Calculated properties

rev-vdW-DF2 predicts that VMoSe3Te [P3m1, no. 156] has a density of 6.625 g/cm³, a mean distance to the nearest neighbour of 2.553 Å, a lattice constant a of 3.377 Å, a lattice constant c of 12.98 Å and a mean distance from the V site to its 6 nearest neighbours of 2.507 Å.
DFT-r2SCAN predicts that the iron oxide Fe3O4 [F-43m, no. 216] has a longitudinal speed of sound in a polycrystal of 7.365 km/s, a transverse speed of sound in a polycrystal of 3.455 km/s and an elastic Debye temperature of 527.3 K. In experiments on Fe3O4 (Fd-3m), the longitudinal speed of sound is 7.371 km/s (295 K, Voigt-Reuss-Hill average of measured elastic constants) and the Debye temperature is 314 K (300 to 800 K, effective value for Fe on octahedral B site only, from recoil-free fraction, Mössbauer line areas). In experiments on Fe3O4 (magnetite, inverse spinel, Fd-3m), the transverse speed of sound is 3407 m/s (single crystal, isotropic aggregate average from single-crystal constants, GHz ultrasonic interferometry).
DFT-PBE predicts that cubic SrFeO3 (antiferromagnetic order between adjacent (111) planes) has a magnetic moment of 0.00 μB/atom. As measured, SrFeO3 (Pm-3m) has a saturation moment per atom of 0.7 μB (in a saturating field, 4 K, pulsed-field magnetization along [111]).
DFT-PBEsol gives ordered ZnSe0.5Te0.5 [P3m1, no. 156] a hole mass (harmonic mean over directions) of 0.205 m_e.
DFT-r2SCAN predicts that ordered Si0.5Ge0.125Sn0.375 [Cmm2, no. 35] (ε_biax = -0.8% in the (001) plane) has a lattice constant a of 8.173 Å, a lattice constant b of 8.280 Å, a lattice constant c of 5.969 Å, a density of 4.449 g/cm³, a mean distance to the nearest neighbour of 2.479 Å and a shortest distance from Ge to its first shell of neighbours of 2.448 Å.
DFT-r2SCAN gives Al4NP2As [R3m, no. 160] a hole mass (harmonic mean over directions) of 0.326 m_e.
PBE+D3(BJ) predicts that cotunnite-type CaH2 has a calculated smallest direct gap of 3.731 eV.
DFT (LDA) predicts that Cs2HgGeBr6 [P4/mmm, no. 123] (ε_biax = -1% in the (001) plane) has a density of states within about 0.4 eV of the Fermi level of 0.073 states/eV per atom.
DFT (LDA) gives the gold indium telluride AuInTe2 [I4/mcm, no. 140] (remark: doubtful: it includes the strain energy of another functional's geometry) a formation energy of 0.21 eV/atom.
DFT (LDA) predicts that the vanadium iron nitride VFe3N [P4/mmm, no. 123] has a density of states within about 0.2 eV of the Fermi level of 1.006 states/eV per atom, a spin polarisation near the Fermi level of 12.55 % and a largest spin moment on one atom of 2.194 μB.
AM05 gives AgNbO3 [Pm-3m] a hole mass (harmonic mean over directions) of 1.536 m_e.
PET-OMAD-S (machine-learned potential) predicts that In6P2As3Sb [P3m1, no. 156] (ε_biax = +3% in the (0001) plane) has an energy relative to the unstrained cell of 9.770 meV/atom and a mean in-plane stress, positive in tension of 2.217 GPa.
DFT (LDA) predicts that Ge3Si3N8 [C2] (-2.4% uniaxial strain along [001]) has a lattice constant a of 9.247 Å, a lattice constant b of 6.654 Å, a lattice constant c of 6.387 Å, a density of 4.825 g/cm³, a mean distance to the nearest neighbour of 1.750 Å and a shortest distance from Si to its first shell of neighbours of 1.719 Å.
WC gives CuPt-ordered In0.5Ga0.5Sb [R3m, no. 160] a volume of 32.0 Å³/atom.
DFT-PBE gives ordered Si2.5Ge0.5C2 [I-4, no. 82] (ε_biax = +1% in the (001) plane) an energy relative to the unstrained cell of 2.462 meV/atom and a mean in-plane stress, positive in tension of 3.190 GPa.
GFN1-xTB (tight binding) predicts that Sn4Ge3Si5 [Cm, no. 8] (under biaxial strain of +3% in the (100) plane, other dimensions fixed) has an energy relative to the unstrained cell of 20.92 meV/atom and a mean in-plane stress, positive in tension of 3.815 GPa.
SevenNet-l3i5 (machine-learned potential) gives double perovskite Ba2ZnReO6 a volume of 13.9 Å³/atom.
PET-MAD-S 1.6 (machine-learned potential) gives the hafnium nickel silicide HfNiSi2 [Pmma, no. 51] a volume of 14.7 Å³/atom.
DFT (LDA) gives CsCdI2Br [Pmmm, no. 47] (ε_[010] = +2.4%, uniaxial) a volume of 36.8 Å³/atom.
DFT-PBE predicts that ordered MnP0.5As0.5 [Pmc21, no. 26] (ε_biax = +1.5% in the (001) plane) has a lattice constant a of 3.354 Å, a lattice constant b of 6.049 Å, a lattice constant c of 5.279 Å, a density of 6.691 g/cm³, a mean distance to the nearest neighbour of 2.309 Å and a shortest distance from As to its first shell of neighbours of 2.361 Å.
MACE-MPA-0 (machine-learned potential) gives the lanthanum aluminum gallium oxide La3Al2GaO9 [P-3m1, no. 164] a formation energy of -3.23 eV/atom.
DFT-PBE predicts that HfGeSi2O8 [I-4m2, no. 119] (remark: without LO-TO splitting) has a highest zone-center phonon of 1030 cm-1.
PBE+U gives the potassium sodium manganese fluoride KNaMnF4 [P4/mmm, no. 123] a largest spin moment on one atom of 4.650 μB.
Tersoff (force field) gives ordered Si0.5Ge0.5 [Cm, no. 8] (ε_biax = +2% in the (001) plane) an energy relative to the unstrained cell of 9.763 meV/atom and a mean in-plane stress, positive in tension of 3.562 GPa.
DFT-PBE predicts that the yttrium tantalum oxide YTaO4 [P-4m2, no. 115] (under an applied pressure of 8 GPa) has a lattice constant a of 3.547 Å, a lattice constant c of 5.314 Å, a density of 8.293 g/cm³, a mean distance to the nearest neighbour of 2.095 Å, a shortest distance from Ta to its first shell of neighbours of 2.021 Å and a longest distance from Ta to its first shell of neighbours of 2.021 Å. Measurements on YTaO4 (phase not stated) at ambient pressure find a density of 7.5 g/cm³ (Nb-activated phosphor).
WC gives GeSi3C4 [P3m1] (-1.5% uniaxial strain along [0001]) a hole mass (harmonic mean over directions) of 0.546 m_e.
MACE-MPA-0 (machine-learned potential) predicts that rutile SnO2 [P42/mnm] (-1.5% uniaxial strain along [001]) has a lowest optical phonon at the zone centre (negative if imaginary) of 110.2 cm⁻¹.
DFT-PBEsol gives γ-CuCl (uniaxially strained by +2% along [001], zero transverse strain) a mean distance to the nearest neighbour of 2.308 Å, a shortest distance from Cl to its first shell of neighbours of 2.308 Å and a longest distance from Cl to its first shell of neighbours of 2.308 Å.
DFT-r2SCAN predicts that the platinum nickel silicide PtNiSi2 [Pmn21, no. 31] (under biaxial strain of +1.6% in the (100) plane, other dimensions fixed) has a density of states within about 0.2 eV of the Fermi level of 0.294 states/eV per atom.
DFT-PBEsol predicts that intermetallic W3Ti [R-3m, no. 166] (lattice fixed to that of W3Mo) has a mean distance to the nearest neighbour of 2.728 Å and a mean distance from the Ti site to its 8 nearest neighbours of 2.728 Å.
WC predicts that hexagonal Na3Sb [P63/mmc, no. 194] (ε_biax = -0.75% in the (0001) plane) has a volume of 28.9 Å³/atom. When unstrained Na3Sb (P63/mmc) is measured, the volume is 29.48 Å³/atom (diffraction).
DFT-r2SCAN gives the palladium thallium arsenide Pd5TlAs [P4/mmm, no. 123] (ε_[100] = -2%, uniaxial) a lattice constant c of 7.156 Å, a density of 11.66 g/cm³, a mean distance to the nearest neighbour of 2.592 Å, a shortest distance from Pd to its first shell of neighbours of 2.476 Å, a longest distance from Pd to its first shell of neighbours of 2.935 Å and a mean transverse strain of 0.850 %. Measurements on unstrained Pd5TlAs (P4/mmm) find a = 4.001, c = 7.043 Å (powder XRD).